Computed values

Q: What does GGA-PBE give for VO$_{2}$ [Pmc2$_{1}$, No. 26] (ε$_{biax}$ = +4.5% in the (001) plane) (remark: not the ground state)?
A: The net magnetic moment μ is 0.00 Bohr magnetons per atom.

Task: estimate the GGA-PBE result for Ni$_{3}$Co$_{2}$Fe$_{5}$ [P2/m, No. 10] (under uniaxial strain of +1% in the [010] direction).
Answer: net magnetic moment μ 1.76 Bohr magnetons per atom

Q: What does WC give for NiCo$_{4}$V$_{3}$Si$_{4}$ [Pm, No. 6] (ε$_{biax}$ = -2.4% in the (001) plane)?
A: The net magnetic moment μ is 0.13 Bohr magnetons per atom.

Q: What does r²SCAN give for hexagonal GaPtMn [P6$_{3}$/mmc, No. 194] (FM spin arrangement)?
A: The net magnetic moment μ is 1.35 Bohr magnetons per atom.
Experimentally, GaPtMn (P63/mmc) has a net moment of 1.1 μB/atom (saturated by a field of about 0.5 T along c, from 2 to 50 K, by magnetometry, on a single crystal).

Q: What does GGA-PBE give for InMn$_{3}$C [Pm-3m, No. 221]?
A: The net magnetic moment μ is 1.70 Bohr magnetons per atom.

Task: estimate the GGA-PBE result for MnHgS$_{2}$ [P3m1, No. 156].
Answer: net magnetic moment μ 1.25 Bohr magnetons per atom

Q: What does GGA-PBE give for NiAs-type MnTe (+1% [1-100] uniaxial strain, lateral dimensions fixed)?
A: The net magnetic moment μ is 0.00 Bohr magnetons per atom.

Task: estimate the vdW-DF result for Hf2ZrVO8 [Cmmm].
Answer: net magnetic moment μ 0.08 Bohr magnetons per atom

Task: estimate the GGA-PBE result for VCrO$_{3}$ [R3c, No. 161] ([1-100]–[11-20] shear strain: +1.5%).
Answer: net magnetic moment μ 0.20 Bohr magnetons per atom

Q: What does GGA-PBE give for MnCoP [Pnma] (-2.25% biaxial strain in the (001) plane, other dimensions held)?
A: The net magnetic moment μ is 0.96 Bohr magnetons per atom.
As measured, unstrained MnCoP (Pnma) has a saturation moment per atom of 1 μB (approximate).

Q: What does GGA-PBEsol give for Cr2As [P4/nmm] (+2% biaxial strain in the (001) plane, other dimensions held) (remark: doubtful)?
A: The net magnetic moment μ is 0.00 Bohr magnetons per atom.

Q: What does r²SCAN give for TiKPBr [R3m, No. 160]?
A: The net magnetic moment μ is 0.25 Bohr magnetons per atom.